First-principles data

Formula & Symmetry & System & Functional & Remark & Result & experiment \\
\hline
orthorhombic ZrTaSiGe & Pmmm & - & DFT (r2SCAN) & - & density 8.903 g/cm³; mean distance to the nearest neighbour 2.675 Å; lattice constant a 3.755 Å; lattice constant b 3.811 Å; lattice constant c 4.859 Å; mean distance from the Ta site to its 12 nearest neighbours 2.944 Å & - \\
monoclinic H4CoO2F2 & C2/m & - & r²SCAN+rVV10 & - & density 3.081 g/cm³; mean distance to the nearest neighbour 1.243 Å; lattice constant a 6.346 Å; lattice constant b 7.491 Å; lattice constant c 3.068 Å; β of the conventional cell 100.6 ° & - \\
orthorhombic Hg5BeSe5Te & Pmm2 & - & DFT (r2SCAN) & - & density 7.497 g/cm³; mean distance to the nearest neighbour 2.608 Å; lattice constant a 4.244 Å; lattice constant b 4.282 Å; lattice constant c 18.70 Å; mean distance from the Be site to its 4 nearest neighbours 2.438 Å & - \\
HfCr3Al2C2 & P3m1 & - & DFT (r2SCAN) & - & density 7.014 g/cm³; mean distance to the nearest neighbour 2.173 Å; lattice constant a 2.940 Å; lattice constant c 13.05 Å; mean distance from the Hf site to its 3 nearest neighbours 2.221 Å & - \\
rhombohedral Sc4SeS2 & R-3m & - & r²SCAN+rVV10 & - & density 3.906 g/cm³; mean distance to the nearest neighbour 2.579 Å; lattice constant a 3.653 Å; lattice constant c 35.64 Å; mean distance from the Sc site to its first shell of neighbours 2.618 Å & - \\
trigonal Pt4Cu3AgSb8 & P-3m1 & - & DFT (r2SCAN) & - & density 10.19 g/cm³; mean distance to the nearest neighbour 2.708 Å; lattice constant a 8.479 Å; lattice constant c 5.374 Å; mean distance from the Sb site to its 6 nearest neighbours 2.794 Å & - \\
Ag2Ge3 & P63/mmc & - & DFT-PBEsol & - & density 7.379 g/cm³; mean distance to the nearest neighbour 2.681 Å; lattice constant a 4.139 Å; lattice constant c 13.15 Å; mean distance from the Ag site to its 8 nearest neighbours 2.705 Å & - \\
monoclinic Pd8Ag3 & C2/m & - & DFT (r2SCAN) & - & density 11.39 g/cm³; mean distance to the nearest neighbour 2.778 Å; lattice constant a 8.939 Å; lattice constant b 3.962 Å; lattice constant c 9.988 Å; β of the conventional cell 104.5 ° & - \\
rhombohedral Pt4GeS4Se & R3m & - & DFT (r2SCAN) & - & density 10.55 g/cm³; mean distance to the nearest neighbour 2.533 Å; lattice constant a 3.643 Å; lattice constant c 43.55 Å; mean distance from the Pt site to its 6 nearest neighbours 2.530 Å & - \\
SnVPt2Se8 & P2/m & - & r²SCAN+rVV10 & - & density 7.388 g/cm³; mean distance to the nearest neighbour 2.535 Å; lattice constant a 6.478 Å; lattice constant b 3.705 Å; lattice constant c 11.16 Å; β of the conventional cell 90.21 ° & - \\
hexagonal Hf6Sn2As & P-62m & - & DFT (r2SCAN) & - & density 12.18 g/cm³; mean distance to the nearest neighbour 2.827 Å; lattice constant a 7.565 Å; lattice constant c 3.807 Å; mean distance from the Sn site to its 9 nearest neighbours 2.968 Å & - \\
orthorhombic CH3SiNO & Pnma & - & r²SCAN+D3(BJ) & - & density 1.427 g/cm³; mean distance to the nearest neighbour 1.348 Å; lattice constant a 7.820 Å; lattice constant b 6.285 Å; lattice constant c 6.923 Å; mean distance from the Si site to its 3 nearest neighbours 1.474 Å & a = 7.96, b = 6.52, c = 7.1 Å (single crystal, 138 K, single-crystal X-ray diffraction, on the paper's own axes) \\
orthorhombic LiMnPO & Pmma & - & DFT (r2SCAN) & - & density 3.421 g/cm³; mean distance to the nearest neighbour 2.008 Å; lattice constant a 5.534 Å; lattice constant b 3.072 Å; lattice constant c 6.218 Å; mean distance from the P site to its 15 nearest neighbours 2.875 Å & - \\
orthorhombic FePt5 & Cmmm & ferromagnetic (010) planes stacked antiferromagnetically & DFT-PBEsol & - & density 19.62 g/cm³; mean distance to the nearest neighbour 2.697 Å & - \\
monoclinic FeV3P4 & Pm & - & DFT (r2SCAN) & doubtful & density 5.264 g/cm³; mean distance to the nearest neighbour 2.337 Å; lattice constant a 5.402 Å; lattice constant b 3.198 Å; lattice constant c 6.073 Å; β of the conventional cell 90.23 ° & - \\
orthorhombic ordered PbAs0.5P0.5 & Amm2 & - & DFT (r2SCAN) & - & density 8.152 g/cm³; mean distance to the nearest neighbour 2.778 Å; lattice constant a 16.94 Å; lattice constant b 5.746 Å; lattice constant c 6.534 Å; mean distance from the Pb site to its 5 nearest neighbours 2.868 Å & - \\
tetragonal Sn8Pb & I4/mmm & - & DFT (r2SCAN) & - & density 7.679 g/cm³; mean distance to the nearest neighbour 3.346 Å; mean distance from the Sn site to its 12 nearest neighbours 3.396 Å & - \\
hexagonal SnGe2 & P6222 & - & DFT (r2SCAN) & - & density 6.730 g/cm³; mean distance to the nearest neighbour 3.025 Å; lattice constant a 5.360 Å; lattice constant c 7.854 Å; mean distance from the Sn site to its 10 nearest neighbours 3.077 Å & - \\
hexagonal Ti4ZrSiN2 & P-6m2 & - & DFT (r2SCAN) & - & density 5.158 g/cm³; mean distance to the nearest neighbour 2.271 Å; lattice constant a 3.007 Å; lattice constant c 13.93 Å; mean distance from the Zr site to its 12 nearest neighbours 3.084 Å & - \\
tetragonal P2S2Te & I4/mmm & - & DFT (r2SCAN) & - & density 4.211 g/cm³; mean distance to the nearest neighbour 2.582 Å; lattice constant a 4.199 Å; lattice constant c 11.35 Å; mean distance from the P site to its 4 nearest neighbours 2.366 Å & - \\
trigonal CoPd & P3m1 & - & DFT-PBEsol & - & density 10.82 g/cm³; mean distance to the nearest neighbour 2.497 Å; lattice constant a 2.637 Å; lattice constant c 8.426 Å; mean distance from the Pd site to its 12 nearest neighbours 2.672 Å & - \\
rhombohedral RuTi2NbN4 & R3m & - & DFT (r2SCAN) & - & density 7.171 g/cm³; mean distance to the nearest neighbour 2.102 Å; lattice constant a 3.095 Å; lattice constant c 28.95 Å; mean distance from the Ru site to its 6 nearest neighbours 2.160 Å & - \\
orthorhombic Pr5P4S & Immm & - & DFT-PBEsol & - & density 6.065 g/cm³; mean distance to the nearest neighbour 2.856 Å; lattice constant a 4.059 Å; lattice constant b 5.734 Å; lattice constant c 20.24 Å; mean distance from the Pr site to its 6 nearest neighbours 2.867 Å & - \\
monoclinic C3H5AuFAs & P21/m & - & r²SCAN+D3(BJ) & - & density 5.250 g/cm³; mean distance to the nearest neighbour 1.401 Å; lattice constant a 4.571 Å; lattice constant b 3.911 Å; lattice constant c 11.76 Å; β of the conventional cell 92.79 ° & - \\